Compound; Space group; System; measured; Functional; Remark; Result
Mn₃IrN; P4̄m2, no. 115; -; -; DFT (PBE); -; "density of electronic states g(E) within roughly 0.4 eV on either side of the Fermi level 0.637 states/eV per atom; maximum site-projected spin moment 2.732 μ_B"
Pd₃As; I4̄, no. 82; -2% isotropic strain within the (001) plane; -; DFT (PBE); -; density of electronic states g(E) within roughly 0.4 eV on either side of the Fermi level 0.429 states/eV per atom
Fe₈CoNi₃; P3̄m1, no. 164; -; -; DFT (PBE); -; "density of electronic states g(E) within roughly 0.4 eV on either side of the Fermi level 1.273 states/eV per atom; degree of spin polarisation around E_F -14.61 %; maximum site-projected spin moment 2.448 μ_B"
Nb₃S₄; P6₃/m, no. 176; -; -; DFT (PBEsol); -; "density of electronic states g(E) within roughly 0.4 eV on either side of the Fermi level 0.413 states/eV per atom; Hill-averaged shear modulus G_H 55.03 GPa; E_VRH 140.2 GPa; single-crystal elastic constant C11 155.9 GPa; single-crystal elastic constant C12 49.85 GPa; single-crystal elastic constant C13 89.06 GPa"
FeMnAs; P4₂/nmc, no. 137; cell parameters taken from LiMnAs; unstrained FeMnAs (P4/nmm): ordered moment = 3.6 μB (for Mn, neutron diffraction); BLYP; -; "density of electronic states g(E) within roughly 0.4 eV on either side of the Fermi level 0.914 states/eV per atom; degree of spin polarisation around E_F -50.04 %; maximum site-projected spin moment 3.448 μ_B"
NbSeTe; P3m1, no. 156; +2.25% isotropic strain within the (0001) plane; -; optB86b-vdW; doubtful; density of electronic states g(E) within roughly 0.4 eV on either side of the Fermi level 0.760 states/eV per atom
NbWSi₄; P2₁/m, no. 11; +1.2% isotropic strain within the (001) plane; -; DFT (PBE); -; density of electronic states g(E) within roughly 0.4 eV on either side of the Fermi level 0.260 states/eV per atom
TiSn2PtS8; P2/m; -2.25% uniaxial strain along [100], other dimensions held; -; DFT-LDA; -; density of electronic states g(E) within roughly 0.4 eV on either side of the Fermi level 0.185 states/eV per atom
AuMnSb; I4̄m2, no. 119; -; AuMnSb (F-43m): ordered moment = 4.2 μB (for Mn); r2SCAN meta-GGA; -; "density of electronic states g(E) within roughly 0.4 eV on either side of the Fermi level 0.140 states/eV per atom; maximum site-projected spin moment 4.360 μ_B"
Hf₆CN₅; C2/m, no. 12; +1.6% [100] uniaxial strain, lateral dimensions fixed; -; DFT (PBE); -; "density of electronic states g(E) within roughly 0.4 eV on either side of the Fermi level 0.268 states/eV per atom; ΔE vs. the undeformed cell 4.762 meV/atom; axial stress under uniaxial loading (tensile positive) 7.965 GPa"
Hf₅WCN₅; P3m1, no. 156; external pressure of 8 GPa; -; r2SCAN meta-GGA; -; density of electronic states g(E) within roughly 0.4 eV on either side of the Fermi level 0.310 states/eV per atom
Ir₂PtCuAl₈; C222, no. 21; +1.2% uniaxial strain parallel to [001]; -; RPBE; doubtful: the average over energy may be far from the value at the Fermi level itself, and can even change the other way; density of electronic states g(E) within roughly 0.4 eV on either side of the Fermi level 0.425 states/eV per atom